Computed values

## AlB2-type chromium diboride, shear strain of +0.75% between the [1-100] and [11-20] directions
MACE-MPA-0 (machine-learned potential) results
remark: without LO-TO splitting
highest zone-center phonon frequency: 923 cm-1

## LaRu2GeAs (#107)
HISS results
remark: without LO-TO splitting
highest zone-center phonon frequency: 294 cm-1

## ordered Sr0.75Ca0.25O (#221), uniaxial strain ε = +1% along [001]
DFT (PBEsol) results
remark: without LO-TO splitting
highest zone-center phonon frequency: 340 cm-1

## MgScPtAu (#216)
PET-OMAD-S (machine-learned potential) results
remark: without LO-TO splitting
highest zone-center phonon frequency: 271 cm-1

## ordered BaSe0.75Te0.25 (#139), uniaxial strain ε = -0.5% along [110]
DFT (r2SCAN) results
remark: without LO-TO splitting
highest zone-center phonon frequency: 132 cm-1

## ordered In0.75Ga0.25As0.25Sb0.75 (#6), same cell size and shape as In3GaPSb3
DFT (r2SCAN) results
remark: without LO-TO splitting
highest zone-center phonon frequency: 216 cm-1

## SiF4 (I-43m)
rVV10 results
remark: without LO-TO splitting
highest zone-center phonon frequency: 923 cm-1

## HfTi2AlB (P4/mmm)
hybrid DFT (HSE06) results
remark: without LO-TO splitting
highest zone-center phonon frequency: 717 cm-1

## BaCuZnAs2 (#119)
DFT (PBEsol) results
remark: without LO-TO splitting
highest zone-center phonon frequency: 199 cm-1

## Sc2ZrPdPt2 (#15)
SevenNet-0 (machine-learned potential) results
remark: without LO-TO splitting
highest zone-center phonon frequency: 192 cm-1

## TaMo3S4Se2Te2 (#156)
rVV10 results
remark: without LO-TO splitting
highest zone-center phonon frequency: 413 cm-1

## HfPdAl2 (#123), same cell size and shape as HfPdGa2
DFT (r2SCAN) results
remark: without LO-TO splitting
highest zone-center phonon frequency: 333 cm-1

## SrLa2O2F4 (#139)
SevenNet-0+D3(BJ) (machine-learned potential) results
remark: without LO-TO splitting
highest zone-center phonon frequency: 537 cm-1

## titanium monotelluride (#109), same cell size and shape as HfTe
rev-vdW-DF2 results
remark: without LO-TO splitting
highest zone-center phonon frequency: 206 cm-1

## B4PAsSb2 (#121)
SevenNet-l3i5 (machine-learned potential) results
remark: without LO-TO splitting
highest zone-center phonon frequency: 702 cm-1

## LuCuO2 (P63/mmc)
PET-OMAD-S (machine-learned potential) results
remark: without LO-TO splitting
highest zone-center phonon frequency: 698 cm-1

## Ti2MoAl (#123)
PET-OMat-S (machine-learned potential) results
remark: without LO-TO splitting
highest zone-center phonon frequency: 302 cm-1

## half-Heusler titanium cobalt antimonide
DFT (r2SCAN) results
remark: without LO-TO splitting
highest zone-center phonon frequency: 261 cm-1
observed: highest zone-centre phonon = 264 cm⁻¹ (half-Heusler, 300 K, Raman spectroscopy)

## Zn3SeTe2 (#25)
PET-MAD-S 1.6 (machine-learned potential) results
remark: without LO-TO splitting
highest zone-center phonon frequency: 216 cm-1

## Ta3Ni2 (#139)
DFT (PBEsol) results
remark: without LO-TO splitting
highest zone-center phonon frequency: 221 cm-1

## Ta2Al (#139)
DFT (PBEsol) results
remark: without LO-TO splitting
highest zone-center phonon frequency: 309 cm-1

## CaAlF6 (#225)
DFT (LDA) results
remark: without LO-TO splitting
highest zone-center phonon frequency: 635 cm-1

## ordered In0.5Ga0.5Se (#156)
r²SCAN+D3(BJ) results
remark: without LO-TO splitting
highest zone-center phonon frequency: 270 cm-1

## Ga3Al2N4P (Cm), +2% biaxial strain in the (010) plane, other dimensions held
DFT (r2SCAN) results
remark: without LO-TO splitting
highest zone-center phonon frequency: 657 cm-1